First-principles data

Crystal & Space group & System & Theory & Remark & Result & observed \\
\hline
In$_4$Ga$_2$P$_3$As$_3$ & Cm & -0.5% equibiaxial strain in (001) & PBEsol & - & elastic strain energy 0.642 meV atom⁻¹; mean in-plane normal stress in the tension-positive convention -0.690 GPa & - \\
Ba2ZrTiO6 & Pmm2 & +1.5% uniaxial strain along [001], other dimensions held & WC & - & m$_e$* 0.68 mₑ & - \\
YSc$_2$In$_2$N$_5$ & R-3m & uniaxial strain ε = -2% along [1-100] & MACE-MPA-0+D3(BJ) (machine-learned potential) & - & volume 12 Å³ per atom & - \\
Li5Cl4Br & I4/mmm & at 4 GPa & PW91 & - & volume 16 Å³ per atom & - \\
Eu$_3$ReC$_7$ & Cmcm & - & PBE+U & - & volume 15 Å³ per atom & - \\
C49 zirconium disilicide & - & +0.5% equibiaxial strain in (001) & PBEsol & - & volume 16 Å³ per atom & unstrained ZrSi2 (Cmcm): volume = 16.79 Å³/atom (diffraction) \\
Ni$_3$Pd$_3$Al$_2$ & R3m & at a pressure of 20 GPa & PBE & - & calculated energy band gap 0.0 eV & - \\
LiHgAs$_3$O$_6$ & R3 & - & PBEsol & - & bulk modulus 23 GPa & - \\
NaLiNb$_2$O$_6$ & R3 & +2% equibiaxial strain in (11-20) & PET-OMat-S (machine-learned potential) & - & volume 12 Å³ per atom & - \\
Li$_2$TaNbO$_6$ & R-3 & +4.5% equibiaxial strain in (0001) & PBEsol & doubtful & m$_e$* 0.59 mₑ & - \\
sodium hexafluoroindate & Fm-3m & - & PBEsol & - & volume 15 Å³ per atom & - \\
TiCr$_3$O$_6$ & R3 & uniaxial strain ε = +1% along [1-100] & PBEsol & - & mean transverse strain ε$_{trans}$ -0.341 % & - \\
TiRuO$_4$ & P2$_1$/c & - & BLYP & - & calculated energy band gap 0.0 eV & - \\
Ca$_3$CoIrO$_6$ & C2/c & - & r2SCAN & - & largest atomic spin magnetic moment 2.710 μ_B & - \\
CdAlGaS$_4$ & P2 & uniaxial strain ε = +1% along [100] & PBE & - & largest Cd–ligand distance in the first coordination shell 2.573 Å; mean transverse strain ε$_{trans}$ -0.311 % & - \\
Ni$_3$Fe & Pmmn & +3% equibiaxial strain in (001) & WC & - & net magnetic moment μ 1.2 Bohr magnetons per atom & unstrained Fe0.25Ni0.75 (Pm-3m): saturation moment per atom = 1.22 μB (single crystal, 300 K, atomically ordered, volume magnetization) \\
Co2WMoO8 & C2/m & - & PBE+U & - & E$_f$ -1.8 eV atom⁻¹ & - \\
YSc$_2$InN$_4$ & Pmm2 & +1% equibiaxial strain in (001) & PBEsol & - & volume 13 Å³ per atom & - \\
Zr2CTe & P63/mmc & - & TPSS & - & average DOS within approximately ±0.2 eV of the Fermi level 0.242 states/eV per atom & - \\
zincblende Si$_{0.5}$Ge$_{0.5}$ & F-43m & - & PBEsol & - & calculated direct band gap 1.550 eV & - \\
Tm2RuCo2Si5 & Ibam & - & PBE & - & a-axis lattice constant 9.457 Å; lattice parameter b 11.34 Å; lattice parameter c 5.645 Å & - \\
Au$_5$Pb$_2$O$_6$ & P-31m & - & SevenNet-0 (machine-learned potential) & - & E$_f$ -0.3 eV atom⁻¹ & - \\
AgV$_3$Co$_2$O$_8$ & P-1 & - & PBE+U & - & a-axis lattice constant 6.015 Å; lattice parameter b 6.053 Å; lattice parameter c 6.057 Å & - \\
LiZnF$_3$ & Cmcm & at a pressure of 16 GPa & PBE & - & a-axis lattice constant 2.791 Å; lattice parameter b 9.099 Å; lattice parameter c 7.142 Å; ρ 4.736 g/cm^3; average distance from each atom to its closest neighbor 1.975 Å & - \\
MoSeTe & P63mc & +0.5% biaxial strain in the (0001) plane & GW (G₀W₀@PBE) & - & calculated energy band gap 0.9 eV & - \\
LaHfNO2 & Pmma & on the lattice of LaTiNO2 & mBJ & - & direction-averaged hole mass m$_h$ (harmonic mean) 0.713 mₑ & - \\
Bi$_2$ZrWO$_8$ & C2 & +1.2% equibiaxial strain in (010) & PBE & - & direction-averaged hole mass m$_h$ (harmonic mean) 0.748 mₑ & - \\
SbB$_5$N$_6$ & R32 & at the lattice parameters of AlB$_5$N$_6$ & LDA & doubtful & average DOS within approximately ±0.4 eV of the Fermi level 0.381 states/eV per atom & - \\
Hf$_4$ZrNbN$_6$ & P3m1 & +3% (0001) biaxial strain, out-of-plane dimension fixed & SCAN & - & average DOS within approximately ±0.4 eV of the Fermi level 0.326 states/eV per atom & - \\
chalcopyrite copper indium diselenide & I-42d & -0.5% equibiaxial strain in (110) & PET-OMAD-S (machine-learned potential) & - & elastic strain energy 0.353 meV atom⁻¹; mean in-plane normal stress in the tension-positive convention -0.472 GPa & - \\
Si5Ge2Sn3 & R3m & - & PET-OMat-S (machine-learned potential) & - & volume 25 Å³ per atom & - \\
Ag$_3$Sb & P-6m2 & +1% equibiaxial strain in (0001) & PBEsol & - & a-axis lattice constant 3.097 Å; lattice parameter c 9.337 Å; ρ 9.537 g/cm^3; average distance from each atom to its closest neighbor 2.885 Å; shortest bond length from Ag to its first coordination sphere 2.829 Å; largest Ag–ligand distance in the first coordination shell 3.097 Å & unstrained Ag3Sb (dyscrasite, Pmm2): density = 9.75 g/cm³ (X-ray density from cell) \\